First-principles data

[r²SCAN+U+rVV10] Co2CrBr6 (Pc) (remark: the magnetic order is undecided): largest atom-resolved magnetic moment = 3.54 μ_B, magnetization = 0.11 T, lowest energy among non-FM spin configurations, referenced to FM = -19 meV per magnetic atom
[r2SCAN meta-GGA] KV2P2 (I4/mmm): largest atom-resolved magnetic moment = 1.05 μ_B, magnetization = 0.00 T, abs(P(E_F)) = 0.0 %, lowest energy among non-FM spin configurations, referenced to FM = -47.1 meV per magnetic atom
[r2SCAN meta-GGA] EuAcBe2Si2 (P63/mmc): largest atom-resolved magnetic moment = 6.80 μ_B, magnetization = 0.74 T, abs(P(E_F)) = 93 %, lowest energy among non-FM spin configurations, referenced to FM = 45 meV per magnetic atom
[DFT (PBE)] L21 Co2FeGe: largest atom-resolved magnetic moment = 2.86 μ_B, magnetization = 1.39 T, abs(P(E_F)) = 47 %, lowest energy among non-FM spin configurations, referenced to FM = 97 meV per magnetic atom [experimental value: net moment = 1.44 μB/atom]
[r²SCAN+U] Pb8Fe3F24 (P-1) (remark: the magnetic order is undecided): largest atom-resolved magnetic moment = 4.07 μ_B, magnetization = 0.14 T, lowest energy among non-FM spin configurations, referenced to FM = -26 meV per magnetic atom
[r2SCAN meta-GGA] CsGdS2 (R-3m): largest atom-resolved magnetic moment = 6.97 μ_B, magnetization = 0.00 T, lowest energy among non-FM spin configurations, referenced to FM = -2 meV per magnetic atom
[r²SCAN+U] Li2Ag2Cr5O10 (P-3m1) (remark: the magnetic order is undecided): largest atom-resolved magnetic moment = 2.44 μ_B, magnetization = 0.47 T, abs(P(E_F)) = 85 %, lowest energy among non-FM spin configurations, referenced to FM = -2 meV per magnetic atom
[r²SCAN+U] SrLaNiO4 (I4mm) (remark: the magnetic order is undecided): largest atom-resolved magnetic moment = 1.19 μ_B, magnetization = 0.13 T, abs(P(E_F)) = 100 %, lowest energy among non-FM spin configurations, referenced to FM = 1 meV per magnetic atom
[r2SCAN meta-GGA] K3CrS4 (Fmm2): largest atom-resolved magnetic moment = 1.11 μ_B, magnetization = 0.05 T, abs(P(E_F)) = 100 %, lowest energy among non-FM spin configurations, referenced to FM = 9 meV per magnetic atom
[r2SCAN meta-GGA] ScTi4S4 (Cm) (remark: the magnetic order is undecided): largest atom-resolved magnetic moment = 0.54 μ_B, magnetization = 0.07 T, abs(P(E_F)) = 6 %, lowest energy among non-FM spin configurations, referenced to FM = 3 meV per magnetic atom
[r2SCAN meta-GGA] CaEu(CO3)2 (P21/m) (remark: the magnetic order is undecided): largest atom-resolved magnetic moment = 6.82 μ_B, magnetization = 0.65 T, lowest energy among non-FM spin configurations, referenced to FM = 0.0 meV per magnetic atom
[r²SCAN+U] LiFe2F5 (Cmcm): largest atom-resolved magnetic moment = 3.42 μ_B, magnetization = 0.00 T, lowest energy among non-FM spin configurations, referenced to FM = -12 meV per magnetic atom
[r2SCAN meta-GGA] Ti2Mn2BeZn (C2/m): largest atom-resolved magnetic moment = 3.19 μ_B, magnetization = 0.49 T, abs(P(E_F)) = 8 %
[r²SCAN+U+rVV10] WOBr2 (Immm): largest atom-resolved magnetic moment = 0.88 μ_B, magnetization = 0.00 T, abs(P(E_F)) = 0.0 %, lowest energy among non-FM spin configurations, referenced to FM = -20 meV per magnetic atom
[r²SCAN+U] Na3MnRhO3F2 (P3m1): largest atom-resolved magnetic moment = 3.93 μ_B, magnetization = 0.00 T, lowest energy among non-FM spin configurations, referenced to FM = -154 meV per magnetic atom
[r²SCAN+U] FrFeF4 (P4/mmm): largest atom-resolved magnetic moment = 4.02 μ_B, magnetization = 0.00 T, lowest energy among non-FM spin configurations, referenced to FM = -103 meV per magnetic atom
[r²SCAN+U] LiZnFeV2O8 (P1): largest atom-resolved magnetic moment = 3.90 μ_B, magnetization = 0.00 T, lowest energy among non-FM spin configurations, referenced to FM = -6.5 meV per magnetic atom
[r²SCAN+rVV10] Pb2FeRuO6 (R3): largest atom-resolved magnetic moment = 3.78 μ_B, magnetization = 0.00 T, lowest energy among non-FM spin configurations, referenced to FM = -105 meV per magnetic atom
[r2SCAN meta-GGA] FeSb (Cmcm): largest atom-resolved magnetic moment = 2.51 μ_B, magnetization = 0.00 T, abs(P(E_F)) = 0.0 %, lowest energy among non-FM spin configurations, referenced to FM = -64 meV per magnetic atom
[r2SCAN meta-GGA] RbOsO3 (R-3m): largest atom-resolved magnetic moment = 1.07 μ_B, magnetization = 0.00 T, lowest energy among non-FM spin configurations, referenced to FM = -165 meV per magnetic atom
[r²SCAN+U] Fe3O4F (Cc): largest atom-resolved magnetic moment = 3.89 μ_B, magnetization = 0.00 T, lowest energy among non-FM spin configurations, referenced to FM = -239 meV per magnetic atom
[DFT (PBE)] Co3AuN (Pm-3m): largest atom-resolved magnetic moment = 1.37 μ_B, magnetization = 0.91 T, abs(P(E_F)) = 69 %, lowest energy among non-FM spin configurations, referenced to FM = 65 meV per magnetic atom
[r2SCAN meta-GGA] LiMgMn2S4 (Pmn21) (remark: the magnetic order is undecided): largest atom-resolved magnetic moment = 3.89 μ_B, magnetization = 0.00 T, abs(P(E_F)) = 0.0 %, lowest energy among non-FM spin configurations, referenced to FM = -3.2 meV per magnetic atom
[r²SCAN+U] Fe3V2SbO12 (Cc): largest atom-resolved magnetic moment = 3.98 μ_B, magnetization = 0.00 T, lowest energy among non-FM spin configurations, referenced to FM = -94 meV per magnetic atom
[r2SCAN meta-GGA] Mn2Pd4InSb (P4/mmm): largest atom-resolved magnetic moment = 4.24 μ_B, magnetization = 0.79 T, abs(P(E_F)) = 12 %, lowest energy among non-FM spin configurations, referenced to FM = 16 meV per magnetic atom
[r2SCAN meta-GGA] BaFe2TeSe2 (Pm): largest atom-resolved magnetic moment = 3.20 μ_B, magnetization = 0.00 T, lowest energy among non-FM spin configurations, referenced to FM = -160.6 meV per magnetic atom
[DFT (PBE)] Li5CuO2(O2)3 (Amm2): largest atom-resolved magnetic moment = 0.34 μ_B, magnetization = 0.00 T, abs(P(E_F)) = 0.0 %, lowest energy among non-FM spin configurations, referenced to FM = 0.0 meV per magnetic atom
[r²SCAN+rVV10] Gd3NCl6 (C2/m) (remark: the magnetic order is undecided): largest atom-resolved magnetic moment = 6.84 μ_B, magnetization = 0.31 T, lowest energy among non-FM spin configurations, referenced to FM = -2 meV per magnetic atom
[r2SCAN meta-GGA] FeNi4 (P63/mmc): largest atom-resolved magnetic moment = 2.87 μ_B, magnetization = 1.23 T, abs(P(E_F)) = 73 %, lowest energy among non-FM spin configurations, referenced to FM = 11 meV per magnetic atom [experimental value: Ni0.8Fe0.2 (alloy, Fm-3m): saturation magnetisation = 1 T (Brillouin light scattering)]
[r²SCAN+U] Sr2NiO2Cl2 (I4/mmm): largest atom-resolved magnetic moment = 1.63 μ_B, magnetization = 0.00 T, lowest energy among non-FM spin configurations, referenced to FM = -102 meV per magnetic atom
[DFT (PBE)] CsMnTe2 (I-4m2): largest atom-resolved magnetic moment = 3.84 μ_B, magnetization = 0.31 T, abs(P(E_F)) = 100 %, lowest energy among non-FM spin configurations, referenced to FM = 23 meV per magnetic atom
[r2SCAN meta-GGA] Ac2ZrTiO6 (P21/c): largest atom-resolved magnetic moment = 1.07 μ_B, magnetization = 0.00 T, abs(P(E_F)) = 0.0 %, lowest energy among non-FM spin configurations, referenced to FM = -33 meV per magnetic atom